GaMnV (space group I4mm) / r2SCAN meta-GGA / lowest optical phonon at the zone centre (negative if imaginary): 193.9 cm⁻¹
Mg<sub>2</sub>Si (space group Fm-3m), ε_[001] = -1.2%, uniaxial / PET-OMAD-S (machine-learned potential) / lowest optical phonon at the zone centre (negative if imaginary): 254.6 cm⁻¹
NaBiHf2O6 (space group R3) / HSE06 hybrid DFT / lowest optical phonon at the zone centre (negative if imaginary): 95.58 cm⁻¹
BeO (space group I4/m) / r2SCAN meta-GGA / lowest optical phonon at the zone centre (negative if imaginary): 250.3 cm⁻¹ / mean electronic relative permittivity: 2.687 / long-wavelength refractive index (mean over directions): 1.639 / birefringence (extraordinary less ordinary index): 0.013 [measured: BeO (P63mc): electronic permittivity = 2.95 (square of refractive index), size of the birefringence = 0.014 (single crystal); BeO (hexagonal, P63mc): refractive index = 1.719 (293 K)]
PPd<sub>2</sub>SiSr (space group I4mm) / HSE06 hybrid DFT / lowest optical phonon at the zone centre (negative if imaginary): 95.20 cm⁻¹
CaGd<sub>2</sub>InS (space group P4/mmm) / DFT (PBEsol) (remark: not the ground state) / lowest optical phonon at the zone centre (negative if imaginary): 43.60 cm⁻¹
Hf<sub>6</sub>NiSb<sub>2</sub> (space group P-62m) / PET-OMat-S (machine-learned potential) / lowest optical phonon at the zone centre (negative if imaginary): 75.55 cm⁻¹
Ag<sub>3</sub>FrS<sub>2</sub> (space group P-3m1) / DFT (PBEsol) / lowest optical phonon at the zone centre (negative if imaginary): 39.77 cm⁻¹ / mean electronic relative permittivity: 4.923 / long-wavelength refractive index (mean over directions): 2.219 / birefringence (extraordinary less ordinary index): -0.406
AuCd<sub>2</sub>Hf (space group F-43m) / HSE06 hybrid DFT / lowest optical phonon at the zone centre (negative if imaginary): 87.94 cm⁻¹
Al<sub>2</sub>GaP<sub>3</sub> (space group Immm) / GFN1-xTB (tight binding) / lowest optical phonon at the zone centre (negative if imaginary): 104.1 cm⁻¹
Bi₂TlAl (space group I4̄2d) / r2SCAN meta-GGA / lowest optical phonon at the zone centre (negative if imaginary): 16.57 cm⁻¹
BaCu<sub>2</sub>Sn<sub>2</sub> (space group C2/m) / DFT (PBEsol) / lowest optical phonon at the zone centre (negative if imaginary): 84.12 cm⁻¹
AlN<sub>3</sub>Zr<sub>2</sub> (space group Immm) / DFT (PBEsol) / lowest optical phonon at the zone centre (negative if imaginary): 150.1 cm⁻¹
LaRu2Si2N (space group I4/mmm) / DFT (PBEsol) / lowest optical phonon at the zone centre (negative if imaginary): 80.93 cm⁻¹
KAuH2 (space group Immm) / HSE06 hybrid DFT / lowest optical phonon at the zone centre (negative if imaginary): -50.75 cm⁻¹
Nb<sub>2</sub>Sb<sub>3</sub>Si (space group P-4m2) / DFT (PBEsol) / lowest optical phonon at the zone centre (negative if imaginary): 90.32 cm⁻¹ / resistivity from phonons at 300 K (in the basal plane): 47.59 μΩ cm / resistivity from phonons at 300 K (along c): 67.08 μΩ cm / electron-phonon coupling constant λ: 0.343 / electrons' mean free path at 300 K: 5.460 nm
AsF<sub>3</sub> (space group Pna2<sub>1</sub>), at p = 4.5 GPa / r2SCAN+D3(BJ) / lowest optical phonon at the zone centre (negative if imaginary): 29.78 cm⁻¹
FrBe2BO3F2 (space group R32), -2% biaxial strain in the (0001) plane / DFT (PBEsol) / lowest optical phonon at the zone centre (negative if imaginary): 54.86 cm⁻¹ / mean electronic relative permittivity: 2.424 / long-wavelength refractive index (mean over directions): 1.557 / birefringence (extraordinary less ordinary index): -0.060
SnTi (space group P6<sub>3</sub>/mmc) / vdW-DF-C09 / lowest optical phonon at the zone centre (negative if imaginary): 121.2 cm⁻¹
As<sub>3</sub>B<sub>3</sub>GaSb (space group Cm) / DFT (PBEsol) / lowest optical phonon at the zone centre (negative if imaginary): 50.37 cm⁻¹
perovskite KZnF₃ (space group No. 221), at a pressure of 20 GPa / DFT (PBEsol) / lowest optical phonon at the zone centre (negative if imaginary): 147.1 cm⁻¹
AlGaN<sub>2</sub> (space group R3m), -1.6% equibiaxial strain in (0001) / r2SCAN meta-GGA / lowest optical phonon at the zone centre (negative if imaginary): 116.0 cm⁻¹ / mean electronic relative permittivity: 4.739 / long-wavelength refractive index (mean over directions): 2.177 / birefringence (extraordinary less ordinary index): 0.019 [measured: Al0.5Ga0.5N (alloy, P63mc): electronic permittivity = 4.4 (film, in the basal plane, infrared ellipsometry)]
InGaS2 (space group R3m), on the lattice of InGaSe2 / HSE06+D3(BJ) / lowest optical phonon at the zone centre (negative if imaginary): 16.34 cm⁻¹
Ge<sub>3</sub>O<sub>4</sub>Zn (space group Pmm2) / r2SCAN+rVV10 / lowest optical phonon at the zone centre (negative if imaginary): -133.2 cm⁻¹